Simulation summary

Compound; Space group; System; Method; Remark; Volume [Å³/atom]; lab value
NiPt₃Se₄; Fmmm; -; SevenNet-l3i5 (machine-learned potential); -; 21; -
ordered RbPbAs₀.₅P₀.₅; R3m; -; HSE06; -; 35; -
InGeO₃; P3̄1m; -; LAK; -; 15; -
NbRu₅C₄; P4/mmm; -; HSE06; -; 11; -
PbTi₂SnO₆; Fm3̄m; under 4 GPa pressure; HSE06; -; 12; -
C2H12B2N2; P21/c; at 6 GPa; r2SCAN+D3(BJ); -; 6; C2H12B2N2 (P21/c) at ambient pressure: volume 7.55 Å³/atom (100 K, diffraction)
Sc2Pt6B; Fm-3m; -; PET-MAD-S 1.6 (machine-learned potential); -; 15; -
Mn₂CoPt₂Pd₃; Amm2; under 10 GPa pressure; PET-OMat-S (machine-learned potential); -; 13; -
TaPt₆Sn; P4/mmm; biaxial ε∥ = -1.5%, (001) plane; r2SCAN; -; 16; -
La₆As₂SbBi₃; C2/m; biaxial ε∥ = +2%, (010) plane; PET-MAD-S 1.6 (machine-learned potential); -; 35; -
Hf₅NbC₃; P31m; -; optB86b-vdW; -; 16; -
Pt₅NiAs; P4/mmm; -; r2SCAN; -; 15; -
YGe₂; I4/mmm; -; r2SCAN; -; 21; -
molybdenum(VI) fluoride (MoF₆); P3̄1m; under 2 GPa pressure; rev-vdW-DF2; doubtful: two programs disagree under rev-vdW-DF2; 13; MoF6 (Pnma) at ambient pressure: volume 14.16 Å³/atom (diffraction)
Mg₂InSbO₆; R3; -; r2SCAN; -; 11; -
Ti₆In₂N; P4/mmm; -; PET-OMat-S (machine-learned potential); -; 16; -
Sc₆GeTe₄S; C2/m; -; OFR2; -; 23; -
Zr₄N₃; Cmmm; biaxial ε∥ = -1.2%, (001) plane; PET-OMAD-S (machine-learned potential); -; 13; -
ordered Al₀.₄Ga₀.₆As; Imm2; -; HSE06; -; 23; -
In5AlP4Sb2; P3m1; -; r2SCAN; -; 28; -
ScAg5; C2/m; -; r2SCAN; -; 18; -
Ru₂CuAl₆; C2/m; +1.2% strain applied along the [100] axis; PBEsol; -; 14; -
Cs₂Te₃; Cmc2₁; -; MACE-MPA-0 (machine-learned potential); -; 50; -
Cd₃Mg₃SSe₅; Cm; -; MACE-MPA-0 (machine-learned potential); -; 28; -